formula  symmetry  system  functional  average volume per atom [Å³ per atom]  experimental value
Pb2ZrHfO6 (lead zirconium hafnium oxide)  P4/mmm  at 9 GPa  PET-OMAD-S (machine-learned potential)  13  -
KTlIn2C2 (potassium thallium indium carbide)  P-6m2  -  DFT (PBEsol)  21  -
CsCl-type AuLu  -  -1% biaxial strain in the (111) plane  PET-OMat-S (machine-learned potential)  22  unstrained AuLu (Pm-3m): volume = 21.35 Å³/atom (diffraction)
Al4TeSeS2  P3m1  -  DFT-LDA  24  -
WMoN (tungsten molybdenum nitride)  R3m  at 6 GPa  r2SCAN meta-GGA  12  -
Sb2Ga3P5  R3m  -  MACE-MPA-0 (machine-learned potential)  25  -
AlInPAs  R3m  -  GFN1-xTB (tight binding)  24  -
InAuRbCsCl6  F-43m  -  DFT (PBEsol)  28  -
Ag-Co-Al compound Ag2CoAl  P4/mmm  at 4 GPa  EAM (force field)  15  -
Pb2ZrTaO6 (lead zirconium tantalum oxide)  P4/mmm  at 4 GPa  MACE-MPA-0 (machine-learned potential)  14  -
Al3P2As  Imm2  -  r2SCAN meta-GGA  21  -
β-Mg3As2  P-3m1  -  PET-OMAD-S (machine-learned potential)  21  Mg3As2 (Pn-3m): volume = 22.70 Å³/atom (diffraction)